{"formula": "RuCu5", "sg": "R32", "xc": "DFT (r2SCAN)", "E_form [eV atom⁻¹]": 0.2}
{"formula": "Mn2HgSeTe2", "sg": "Cm", "xc": "DFT-PBEsol", "remark": "not the ground state", "DOS within ~0.2 eV of EF [states/eV per atom]": 0.278, "spin polarisation in the vicinity of the Fermi level [%]": -41.71, "largest single-site spin moment (m_max) [Bohr magnetons]": 4.298}
{"formula": "hafnium silicide Hf₂Si", "sg": "I4/mcm", "case": "(001) biaxial strain, ε = +1.2%", "xc": "DFT-PBEsol", "lowest q = 0 optical phonon frequency ν_opt (minus sign if imaginary) [cm-1]": 106.5}
{"formula": "Mn4Ru2Al3Ga3", "sg": "I4/mmm", "xc": "optB88-vdW", "DOS within ~0.4 eV of EF [states/eV per atom]": 0.787, "spin polarisation in the vicinity of the Fermi level [%]": -47.00, "largest single-site spin moment (m_max) [Bohr magnetons]": 2.482}
{"formula": "tetragonal IrV", "xc": "PBEsol+DMFT", "largest persistent d-electron local moment in the paramagnet [Bohr magnetons]": 0.319, "max. instantaneous d moment [Bohr magnetons]": 1.866, "mass enhancement m*/m": 1.272}
{"formula": "hexagonal MoP", "case": "[112̄0]–[11̄00] shear strain: +0.75%", "xc": "hybrid DFT (HSE06)", "lowest q = 0 optical phonon frequency ν_opt (minus sign if imaginary) [cm-1]": 421.2}
{"formula": "LaAg₃Au intermetallic", "sg": "Imm2", "xc": "DFT (r2SCAN)", "mass per unit volume [g/cm3]": 10.05, "mean distance to the closest neighbouring atom [Å]": 2.751, "length of lattice vector a [Å]": 4.934, "cell length b [Å]": 6.660, "c-axis length [Å]": 6.633, "mean nearest-neighbour (NN) distance of gold for a coordination number of 9 [Å]": 2.996}
{"formula": "TaNi₃ intermetallic", "sg": "Pmmn", "xc": "DFT-PBEsol", "E_form [eV atom⁻¹]": -0.4}
{"formula": "vanadium cobalt silicide VCoSi", "sg": "F4̄3m", "case": "(001) biaxial strain, ε = +1.6%", "experimental value": "unstrained VCoSi (Pnma): volume = 12.23 Å³/atom (293 K, diffraction)", "xc": "PET-OMat-S (machine-learned potential)", "volume [Å^3/atom]": 14}
{"formula": "In4BP2As3", "sg": "R3m", "xc": "hybrid DFT (HSE06)", "calculated bandgap energy [eV]": 0.0}
{"formula": "Ti₂Rh intermetallic", "sg": "I4/mmm", "case": "(001) biaxial strain, ε = -1.2%", "xc": "DFT (r2SCAN)", "volume [Å^3/atom]": 15}
{"formula": "S₇Sn₃TeZr", "sg": "P3m1", "xc": "r²SCAN+D3(BJ)", "volume [Å^3/atom]": 24}
{"formula": "NiAgCu₂ intermetallic", "sg": "I4̄m2", "xc": "vdW-DF", "DOS within ~0.2 eV of EF [states/eV per atom]": 0.516, "average electron speed at the Fermi level [10⁵ m/s]": 5.162}
{"formula": "ordered Cd₀.₇₅Hg₀.₂₅S", "sg": "Cmmm", "xc": "PET-OMat-S (machine-learned potential)", "E_form [eV atom⁻¹]": -0.4}
{"formula": "ordered Sn₀.₆₂₅Si₀.₃₇₅", "sg": "Cm", "xc": "optB88-vdW", "remark": "doubtful: it includes the strain energy of another functional's geometry", "E_form [eV atom⁻¹]": 0.2}
{"formula": "Gd₂YAg₂Al intermetallic", "sg": "I4mm", "xc": "optB86b-vdW+U", "DOS within ~0.4 eV of EF [states/eV per atom]": 0.736, "spin polarisation in the vicinity of the Fermi level [%]": 19.63, "largest single-site spin moment (m_max) [Bohr magnetons]": 6.991}